Simulation summary

## Pt$_{4}$CuZn$_{3}$ in I4/mmm, (110)-plane biaxial strain: +3%
r²SCAN results
strain perpendicular to the (110) plane: -2.276 %

## LaCoH$_{5}$ in Immm
TASK results
density of states N(E) averaged over approximately E$_{F}$ ± 0.2 eV: 0.084 states/eV per atom

## Al2SSeTe in Cm
r²SCAN results
remark: doubtful
electron effective mass: 0.48 m₀

## Y3MnO in P4/mbm
LAK results
density of states N(E) averaged over approximately E$_{F}$ ± 0.2 eV: 0.610 states/eV per atom
spin polarization around the Fermi energy: -19.86 %
maximum local spin moment: 4.212 Bohr magnetons

## In$_{3}$B$_{3}$N$_{4}$As$_{2}$ in Amm2
r²SCAN+D3(BJ) results
cell length a: 5.617 Å
b lattice parameter: 2.855 Å
unit-cell parameter c: 24.71 Å
density: 4.885 g/cc
average nearest-neighbor distance ⟨d$_{NN}$⟩: 1.732 Å

## Sc$_{2}$FeAlC in P4/mmm, external pressure of 6 GPa
r²SCAN results
volume per atom: 14 Å3/atom

## Pb3Sn2HgTe6 in C2/m
MACE-MPA-0 (machine-learned potential) results
remark: without LO-TO splitting
top zone-centre optical mode: 103 cm⁻¹

## BaNbP$_{2}$O$_{8}$ in P-3m1
r²SCAN results
cell length a: 5.245 Å
unit-cell parameter c: 7.404 Å
density: 3.956 g/cc
average nearest-neighbor distance ⟨d$_{NN}$⟩: 1.682 Å
shortest Ba nearest-neighbour distance: 2.922 Å
longest Ba bond length in the first coordination shell: 3.056 Å

## K2UF6 in P-62m
HSE06 results
volume per atom: 16 Å3/atom
measured: volume 15.49 Å³/atom (diffraction)

## Hf$_{6}$CuGa$_{2}$ in P-62m, external pressure of 8 GPa
vdW-DF2 results
density of states N(E) averaged over approximately E$_{F}$ ± 0.2 eV: 0.943 states/eV per atom

## Li3VO4 in P2/c, -1% uniaxial strain along [010]
HSE06 results
volume per atom: 8 Å3/atom
measured: unstrained Li3VO4 (Pmn21): volume 10.65 Å³/atom (diffraction)

## TiSOCl$_{6}$ in P-1, (001)-plane biaxial strain: -1%
r²SCAN+rVV10 results
calculated direct band gap: 2.712 eV

## TaW$_{4}$Mo$_{5}$ in P4/mmm
EAM (force field) results
remark: without LO-TO splitting
top zone-centre optical mode: 240 cm⁻¹

## KCN$_{5}$O$_{2}$ in P2$_{1}$/c
MACE-MPA-0 (machine-learned potential) results
remark: doubtful: it relaxed to a cell whose proportions differ from the given one's by over 8%
volume per atom: 16 Å3/atom
measured: volume 13.94 Å³/atom (200 K, diffraction)

## C$_{14}$H$_{4}$S$_{12}$ in P-1
rVV10 results
volume per atom: 15 Å3/atom
measured: volume 15.67 Å³/atom (292 K, diffraction)

## SrGa$_{2}$PtO$_{6}$ in R-3
HSE06 results
reflectance (589 nm): 10.50 %
refractive index at a wavelength of 589 nm: 1.959
k at 589 nm: 0.000
refractive index at a wavelength of 193 nm: 2.612
k at 193 nm: 1.198

## HfMnIrGe in F-43m
HISS results
B$_{0}$: 229 GPa

## CoRuZrSi2 in F222
PET-OMat-S (machine-learned potential) results
polycrystalline shear modulus in the Voigt-Reuss-Hill approximation: 89.46 GPa
E$_{VRH}$: 229.8 GPa
Voigt-Reuss-Hill Poisson ratio ν$_{VRH}$: 0.284
longitudinal wave speed c$_{L}$ in a polycrystal: 6.536 km s⁻¹
S-wave velocity of the polycrystalline material: 3.587 km s⁻¹
elastic Debye temperature θ$_{D}$: 486.2 K

## Y4CoRhPd in P2/m
LDA results
density of states N(E) averaged over approximately E$_{F}$ ± 0.4 eV: 0.625 states/eV per atom

## Al$_{3}$B$_{3}$N$_{3}$SbP$_{2}$ in P31m, (0001)-plane biaxial strain: +0.75%
TASK results
optical transition energy (median): 6.369 eV

## BaMg2LaNi in P4/mmm
LDA results
density of states N(E) averaged over approximately E$_{F}$ ± 0.2 eV: 0.658 states/eV per atom

## Fe3Mn2Ni in C2/m, at 9 GPa
GGA-PBEsol results
calculated electronic band gap: 0.0 eV

## Ni$_{8}$SbP$_{2}$ in C2/m
HSE06 results
formation energy per atom: -0.4 eV per atom

## L-Mg$_{2}$NF
r²SCAN+D3(BJ) results
volume per atom: 11 Å3/atom
measured: volume 11.00 Å³/atom (diffraction)

## Er$_{2}$SbSe in R-3m, fixed Sc$_{2}$SbSe cell
GGA-PBEsol results
total magnetic moment per atom: 1.3 μB per atom

## TiNbAu$_{8}$Ag$_{2}$ in P4/mmm
GGA-PBEsol results
remark: doubtful
maximum local spin moment: 0.204 Bohr magnetons

## Te$_{2}$Se in R3m, (0001)-plane biaxial strain: +2.4%
M05-2X results
calculated electronic band gap: 2.3 eV

## Cu$_{5}$Fe in Cmmm
HSE06 results
calculated electronic band gap: 0.0 eV

## Y$_{2}$Ni$_{4}$AlGe$_{3}$ in P-4m2, under uniaxial strain of +3% in the [100] direction
r²SCAN+rVV10 results
density of states N(E) averaged over approximately E$_{F}$ ± 0.2 eV: 0.573 states/eV per atom

## Sc$_{3}$Rh$_{2}$Pt in P4/mmm, (001)-plane biaxial strain: -3%
LDA results
remark: doubtful: the k-mesh, or the interpolation on it, may be too coarse
density of states N(E) averaged over approximately E$_{F}$ ± 0.2 eV: 0.413 states/eV per atom
E(ε) − E(0): 18.32 meV/atom
average in-plane stress (tensile positive): -3.913 GPa

## Sc$_{2}$Au in I4/mmm
r²SCAN results
remark: doubtful: two programs disagree under PBEsol
k at 589 nm: 2.657

## Nb2P3 in Cmcm
PET-MAD-S 1.6 (machine-learned potential) results
remark: without LO-TO splitting
top zone-centre optical mode: 376 cm⁻¹